First-principles data

## MoSSe [P6₃mc]
PBE+D3(BJ) results
E_form: -0.84 eV atom⁻¹

## NbSTe [F4̄3m]
DFT-PBEsol results
volume per atom: 23.9 Å³ per atom

## strontium phosphide Sr₃P₄ [Fdd2]
DFT-PBE results
computed energy gap: 0.95 eV

## MoReS₃Se [P3m1]
r2SCAN+D3(BJ)-ATM results
net spin moment: 0.09 μ_B/atom

## NaHZnP₂O₇ [P1̄]
DFT-PBE results
remark: doubtful
hole effective mass mh* harmonically averaged over directions: 3.726 m₀

## SnSi₃Ge₄ [Pmm2], under biaxial strain of -4.5% in the (001) plane
DFT-r2SCAN results
volume per atom: 21.6 Å³ per atom

## yttrium chloride Y₂Cl₃ [C2/m], under biaxial strain of +2.4% in the (001) plane
PET-OMat-S+D3(BJ) (machine-learned potential) results
strain energy: 4.859 meV/atom
mean in-plane stress σ∥ (positive = tensile): 1.229 GPa

## Bi₂As₂Se₃TeS₂, nanosheet, lattice fixed to that of Bi₂Sb₂Se₃TeS₂
DFT-PBEsol results
electron affinity (EA): 5.44 eV

## intermetallic Mo₂IrCu [Pmm2], at p = 8 GPa
DFT-PBEsol results
computed energy gap: 0.00 eV

## GeSi₃C₄ [Cm], under biaxial strain of -2% in the (001) plane
GFN1-xTB (tight binding) results
electronic density of states near the Fermi level (within about 0.2 eV): 0.168 states/eV per atom
strain energy: 9.086 meV/atom
mean in-plane stress σ∥ (positive = tensile): -6.287 GPa

## TaHf2NbSi4 [Pmmm]
DFT-PBEsol results
volume per atom: 16.2 Å³ per atom

## KPb₂O₆I [Fm3̄m]
HSE06@PBE results
computed minimum vertical band gap: 3.736 eV

## magnesium silver nitride MgAgN [Pnma], uniaxial strain ∥ [100]: -1.6%
DFT-PBEsol results
volume per atom: 12.9 Å³ per atom

## BiSbTe₃ [Cm]
DFT-HSE06 results
remark: doubtful: it includes the strain energy of another functional's geometry
relative energy vs. P21/m ordering: 2.159 meV/atom

## AlBAs2 [I212121]
DFT-PBEsol results
me*: 0.34 m₀

## Zn4S3Se [P3m1], +2% uniaxial strain along [0001], other dimensions held
Stillinger-Weber (force field) results
strain energy: 3.069 meV/atom
applied uniaxial stress (σ > 0 for tension): 2.306 GPa

## H₂CdTiO₄ [Pm]
PBE+U results
hole effective mass mh* harmonically averaged over directions: 1.138 m₀

## InGaSe₂Te [R3m], lattice fixed to that of BiGaSe₂Te
DFT (LDA) results
DOS at EF: 0.349 states/eV per atom

## tin hafnium titanium oxide Sn₂HfTiO₆ [P4/mmm]
DFT-PBEsol results
remark: doubtful
me*: 0.73 m₀

## zirconium tin sulfide Zr₃SnS₈ [Imm2], lattice fixed to that of Mo₃SnS₈
rev-vdW-DF2 results
electronic density of states near the Fermi level (within about 0.4 eV): 0.293 states/eV per atom

## Te₂MoO₉ [Cmmm], at p = 5 GPa
DFT-PBE results
cell parameter a: 7.226 Å
lattice parameter b: 12.70 Å
cell parameter along the c axis: 3.789 Å
mass density: 4.731 g/cm³
⟨dNN⟩: 1.898 Å
⟨dNN⟩ (Te site, 6-fold coordination): 1.910 Å

## Mg₃CdN₂I₂ [Cmm2]
PBE+D3 results
computed energy gap: 0.94 eV

## In₂BAlSbAs₃ [Cm]
MACE-MPA-0 (machine-learned potential) results
E_form: 0.06 eV atom⁻¹

## lithium manganese chloride Li₂MnCl₄ [Cmmm]
PET-OMat-S (machine-learned potential) results
minimum optical phonon frequency ω_min at the Γ point (imaginary modes negative): 85.69 cm⁻¹

## intermetallic Na₂MgSn [P6₃/mmc], uniaxial strain ∥ [0001]: +1%
DFT-PBEsol results
strain energy: 0.232 meV/atom
applied uniaxial stress (σ > 0 for tension): 0.384 GPa

## Cu₂AsBr [P3m1], uniaxial strain ∥ [112̄0]: -3%
DFT-r2SCAN results
computed energy gap: 0.00 eV

## alpha-Sn [Fd-3m], -0.8% uniaxial strain along [001]
DFT-PBE results
volume per atom: 36.6 Å³ per atom
observed: unstrained Sn (Fd-3m): volume = 34.19 Å³/atom (diffraction)

## Ge₃SiO₈ [Cmmm]
DFT-r2SCAN results
remark: doubtful: it includes the strain energy of another functional's geometry
E_form: -2.10 eV atom⁻¹

## cadmium zinc oxide CdZn₂O₃ [P6₃mc], under uniaxial strain of +2.4% in the [0001] direction, other dimensions fixed
DFT-PBEsol results
minimum optical phonon frequency ω_min at the Γ point (imaginary modes negative): 32.65 cm⁻¹

## aluminum lead niobium oxide AlPb₂NbO₆ [I4mm], ordered, space group Amm2, 100% unlike pairs
rev-vdW-DF2 results
remark: doubtful
hole effective mass mh* harmonically averaged over directions: 0.457 m₀

## lead cadmium selenide PbCd₅Se₆ [P3m1], +2.4% biaxial (0001) strain at constant perpendicular cell length
PET-OMAD-S (machine-learned potential) results
strain energy: 10.28 meV/atom
mean in-plane stress σ∥ (positive = tensile): 2.209 GPa

## wurtzite AlN [P6₃mc]
rSCAN results
volume per atom: 10.3 Å³ per atom
observed: volume = 10.43 Å³/atom (diffraction)